Crystal	Space group	System	measured	Functional	Remark	Result
Y3CuSi2Al3	P-62m, #189	on the lattice of Y3CuGa2Al3	-	MS0	-	density of electronic states g(E) within roughly 0.2 eV on either side of the Fermi level 0.450 states/eV per atom
ordered In0.75Al0.25P0.5As0.5	Amm2, #38	+1.5% uniaxial strain along [001]	-	DFT-r2SCAN	without LO-TO splitting	highest optical phonon frequency at Γ 360 cm⁻¹
magnesium orthogermanate	Imma, #74	-	Mg2GeO4 (Pnma): longitudinal speed of sound = 7.4 km/s (polycrystal, 98.3% dense, 293 K, ultrasonic); Mg2GeO4 (spinel, Fd-3m): shear modulus = 110 GPa (single crystal, 298 K)	DFT-PBEsol	-	Voigt–Reuss–Hill shear modulus 76.63 GPa; E_VRH 197.6 GPa; relative total energy (Fd-3m phase taken as zero) 32.23 meV atom⁻¹; polycrystalline Poisson's ratio ν (Hill average) 0.289; polycrystalline longitudinal sound velocity 7.823 km/s
ordered GaP0.2As0.4Sb0.4	Imm2, #44	-	-	DFT-HSE06	-	E_f -0.4 eV atom⁻¹
cesium hexachloroantimonate	R-3, #148	-1.2% biaxial strain in the (0001) plane	-	r²SCAN+D3(BJ)-ATM	-	cell volume per atom 29 Å³ per atom
As4O2S2TeSe	Cm	-	-	r²SCAN+D3(BJ)	-	directionally averaged hole effective mass (harmonic mean) 0.509 mₑ
Be2Zn3S2Se3	R3m, #160	-	-	TASK	-	theoretical direct band gap 3.570 eV
SnB2TiS6	R-3, #148	+1% biaxial strain in the (0001) plane	-	DFT-PBEsol	-	strain energy 1.338 meV atom⁻¹; average in-plane normal stress (+ tensile, − compressive) 1.105 GPa
ScPS2Se2	C2, #5	-	-	DFT-PBEsol	-	directionally averaged hole effective mass (harmonic mean) 1.083 mₑ; Voigt–Reuss–Hill shear modulus 15.25 GPa; E_VRH 38.63 GPa; polycrystalline Poisson's ratio ν (Hill average) 0.267; polycrystalline longitudinal sound velocity 3.725 km/s
ordered GeS0.5Te1.5	Cm, #8	-0.8% biaxial strain in the (001) plane	-	r²SCAN+D3(BJ)	-	first-shell Ge bond distance (max.) 2.254 Å; (001) out-of-plane strain 0.013 %
germanium disulfide	I-42d, #122	-1.2% uniaxial strain along [110]	unstrained GeS2 (I-42d): volume = 22.88 Å³/atom (diffraction)	DFT-HSE06	-	cell volume per atom 24 Å³ per atom
BeZn3SeTeS2	Pmm2, #25	-	-	DFT-r2SCAN	doubtful	directionally averaged hole effective mass (harmonic mean) 0.472 mₑ
lead mercury selenide (Pb6HgSe7)	I4/mmm, #139	-	-	GFN1-xTB (tight binding)	-	c44 12.56 GPa; polycrystalline Poisson's ratio ν (Hill average) 0.304
lithium silver zinc bromide (LiAgZnBr4)	I-4, #82	-	-	DFT-r2SCAN	doubtful	directionally averaged hole effective mass (harmonic mean) 1.126 mₑ
potassium aluminum sulfide (KAlS3)	Cmc2_1, #36	-	-	DFT-r2SCAN	-	static k value 17
iridium oxide	P4_2/mnm, #136	-1% uniaxial strain along [100]	unstrained IrO2 (P42/mnm): volume = 10.68 Å³/atom (diffraction)	HISS	-	cell volume per atom 10 Å³ per atom
Cu2HgTiTe4	I-42m	-	-	PET-OMAD-S (machine-learned potential)	-	cell volume per atom 28 Å³ per atom
La-Y compound La3Y	Pm-3m, #221	-	-	DFT (LDA)	-	E_f 0.0 eV atom⁻¹
Ag4CuAl5	P-6m2	-	-	MACE-MPA-0 (machine-learned potential)	-	E_f -0.1 eV atom⁻¹
Si4C3Ge	I-42m	+1.6% uniaxial strain along [001], other dimensions held	-	DFT-PBEsol	-	strain energy 2.627 meV atom⁻¹; uniaxial stress (tension positive) 4.327 GPa
As2SSe2	R-3m, #166	-2.25% biaxial strain in the (0001) plane	-	rev-vdW-DF2	-	strain energy 9.424 meV atom⁻¹; average in-plane normal stress (+ tensile, − compressive) -3.047 GPa
anti-NiAs-type niobium nitride	-	+1.5% uniaxial strain along [1-100]	-	MN15-L	-	density of electronic states g(E) within roughly 0.2 eV on either side of the Fermi level 0.187 states/eV per atom; mean Fermi velocity ⟨vF⟩ 4.769 10⁵ m/s
yttrium diboride	C2/m, #12	on the lattice of YC2	-	DFT-HSE06	-	density of electronic states g(E) within roughly 0.2 eV on either side of the Fermi level 0.248 states/eV per atom
LuNbAl4	F-43m	-	-	DFT-r2SCAN	-	softest optical mode frequency at q = 0 (negative if unstable) 134.2 cm⁻¹
Hf2NbC2N	I4mm, #107	-	-	PET-OMAD-S (machine-learned potential)	-	softest optical mode frequency at q = 0 (negative if unstable) 123.0 cm⁻¹
magnesium lanthanum mercury phosphide (Mg2LaHgP3)	P6_3/mmc, #194	+2.4% uniaxial strain along [11-20]	-	DFT-HSE06	-	theoretical direct band gap 0.449 eV; strain energy 5.887 meV atom⁻¹; uniaxial stress (tension positive) 3.179 GPa
La-Pt-Al compound LaPtAl3	I4mm, #107	-	-	DFT-r2SCAN	-	density of electronic states g(E) within roughly 0.2 eV on either side of the Fermi level 0.475 states/eV per atom; directionally averaged bare plasma frequency 4.444 eV; ab-plane unscreened plasma frequency 4.596 eV; c-axis unscreened plasma energy 4.123 eV; direction-averaged ρλ 14.98 10⁻¹⁶ Ω m²; basal-plane ρλ 14.34 10⁻¹⁶ Ω m²
lithium copper bismuth sulfide (LiCu2BiS4)	I-42m, #121	-	-	TM	doubtful: it includes the strain energy of another functional's geometry	ΔH_mix relative to Cu3BiS4 (I-42m) and Li3BiS4 (I-42m) 11.20 meV atom⁻¹
RbTlBa2Br6	R3	-	-	DFT-r2SCAN	-	electron band mass 1.18 mₑ
AgGaSe2	P-4m2	-	-	LAK	-	relative total energy (I-42d phase taken as zero) 35.91 meV atom⁻¹
ordered Mg0.5Zn1.5LaAl2	P-4m2, #115	-	-	r²SCAN+SOC	-	E_f -0.4 eV atom⁻¹
La2Si2Te	R-3m, #166	-	-	DFT-r2SCAN	-	cell volume per atom 27 Å³ per atom